When ordered Rb$_{2}$PdAs$_{1.5}$P$_{0.5}$ in Pm is calculated with r2SCAN, the mean distance from P to its 3 nearest neighbours is 2.350 Å and the mean distance from As to its 3 nearest neighbours is 2.472 Å.
We ran r2SCAN+rVV10 on K$_{2}$NiF$_{2}$Br$_{2}$ in C2/m and found that its volume is 21.5 Å³/atom.
We ran LDA on Cs$_{2}$GeCl$_{2}$I$_{2}$ in I4/mmm (constrained to the Cs$_{2}$SnCl$_{2}$I$_{2}$ lattice) and found that its calculated smallest direct gap is 1.677 eV.
When GaSbSeTe2 in C2/m is calculated with HSE06+D3(BJ) (remark: doubtful: it relaxed to a cell whose proportions differ from the given one's by over 8%), the volume is 27.7 Å³/atom.
We ran CHGNet 0.3.0 (machine-learned potential) on SrCuTeF in P4/nmm (uniaxial strain ∥ [100]: -1.2%) and found that its volume is 21.5 Å³/atom.
When IrPd$_{3}$ in Pm$\bar{3}$m is calculated with vdW-DF-cx, the formation energy is 0.14 eV/atom.
When arsenic trisulfide (As$_{2}$S$_{3}$) in Pnma is calculated with HSE06+D3(BJ), the lowest optical phonon at the zone centre (negative if imaginary) is -25.03 cm⁻¹.
We ran r2SCAN on ordered Mg$_{0.5}$Zn$_{0.5}$O in P$\bar{4}$m2 (remark: without LO-TO splitting) and found that its highest zone-center phonon is 541 cm-1.
We ran rVV10 on ordered AlSCl$_{0.5}$Br$_{0.5}$ in Cm (under biaxial strain of +2.4% in the (010) plane, other dimensions fixed) and found that its energy relative to the unstrained cell is 2.622 meV/atom and its mean in-plane stress, positive in tension is 0.721 GPa.
We ran PET-MAD-S 1.6 (machine-learned potential) on PbMgSeTe in R3m (remark: without LO-TO splitting) and found that its highest zone-center phonon is 204 cm-1.
We ran r2SCAN+D3(BJ) on Ca4H6BrCl in C2/m (+1.5% biaxial strain in the (010) plane, other dimensions held) (remark: without LO-TO splitting) and found that its highest zone-center phonon is 1154 cm-1.
We ran LDA on In4AlAs5 in I-4m2 and found that its formation energy is -0.25 eV/atom.
When SnBi$_{4}$S$_{7}$ in P$\bar{3}$m1 (uniaxial strain ∥ [11$\bar{2}$0]: +2.4%) is calculated with r2SCAN+rVV10 (remark: without LO-TO splitting), the highest zone-center phonon is 260 cm-1.
When MgC2 in P42/mnm is calculated with GW (G0W0@r2SCAN), the calculated band gap is 4.55 eV.
We ran r2SCAN on In5GaS8 in I-4 (at 2 GPa) and found that its change in volume is -4.334 %.
When ordered In$_{0.5}$Al$_{0.5}$BN$_{2}$ in Pm (uniaxial ε_[001] = -2.25%, ε$_{⊥}$ = 0) is calculated with revPBE0, the calculated smallest direct gap is 4.486 eV.
We ran HSE06+D3(BJ) on tin sesquioxide (Sn$_{2}$O$_{3}$) in C2/m (-1% (001) biaxial strain) and found that its lowest optical phonon at the zone centre (negative if imaginary) is 76.09 cm⁻¹.
We ran rVV10 on WSSe in P$\bar{6}$m2 (under +2.4% shear between [1$\bar{1}$00] and [0001]) and found that its calculated smallest direct gap is 0.784 eV. In experiments on WSSe (alloy, P63/mmc), the optical gap is 1.77 eV (1 layer, micro-photoluminescence peak).
When Pt2AlGe in Pmc21 is calculated with PBEsol, the bulk modulus is 168 GPa.
We ran HSE06 on InB3P2Sb2 in C2 and found that its calculated smallest direct gap is 0.559 eV and its hole mass (harmonic mean over directions) is 0.221 m_e.
When LaPtNiAl in R3m is calculated with PBEsol, the resistivity at 300 K is 17.6 μΩ cm.
When IrAg$_{2}$Cu$_{3}$ in P2/m is calculated with r2SCAN, the lowest optical phonon at the zone centre (negative if imaginary) is 57.45 cm⁻¹.
We ran PBEsol on LaYSc$_{2}$Au$_{4}$Ga$_{4}$ in C2/m and found that its bulk modulus is 102 GPa.
We ran r2SCAN on NbRu$_{5}$ in P$\bar{6}$2m and found that its density is 11.67 g/cm³, its mean distance to the nearest neighbour is 2.679 Å, its lattice constant a is 4.760 Å, its lattice constant c is 4.340 Å and its mean distance from the Nb site to its 12 nearest neighbours is 2.738 Å.
We ran PBEsol on Cd2MgHg2ZnS6 in Cm (remark: doubtful) and found that its mean electronic relative permittivity is 6.877 and its long-wavelength refractive index (mean over directions) is 2.623.
When C$_{2}$F$_{6}$S in P2$_{1}$/m (at 1 GPa) is calculated with HSE06+D3(BJ), the lowest optical phonon at the zone centre (negative if imaginary) is 25.01 cm⁻¹.
We ran r2SCAN on RbLiZrF$_{6}$ in P312 and found that its lowest optical phonon at the zone centre (negative if imaginary) is 64.45 cm⁻¹, its mean electronic relative permittivity is 1.948, its long-wavelength refractive index (mean over directions) is 1.396 and its birefringence (extraordinary less ordinary index) is -0.019.
We ran PBEsol on CsGeSe$_{3}$ in P$\bar{1}$ (constrained to the CsSnSe$_{3}$ lattice) and found that its lowest optical phonon at the zone centre (negative if imaginary) is 35.26 cm⁻¹.
We ran MACE-MPA-0 (machine-learned potential) on ordered Si$_{0.5}$Ge$_{0.125}$Sn$_{0.375}$ in Amm2 and found that its lowest optical phonon at the zone centre (negative if imaginary) is 57.40 cm⁻¹.
We ran PBEsol on lithium hexafluorostannate (Li$_{2}$SnF$_{6}$) in P$\bar{3}$1m (remark: doubtful: two programs disagree under PBEsol) and found that its lattice thermal conductivity across the c axis at 300 K is 3.197 W/(m K).
When orthorhombic nickel germanide (-3% (001) biaxial strain) is calculated with HSE12s, the density of states within about 0.2 eV of the Fermi level is 0.225 states/eV per atom and the mean in-plane stress, positive in tension is -8.486 GPa.
When BaSrAu2P2 in P-3m1 is calculated with vdW-DF2 (remark: without LO-TO splitting), the highest zone-center phonon is 153 cm-1.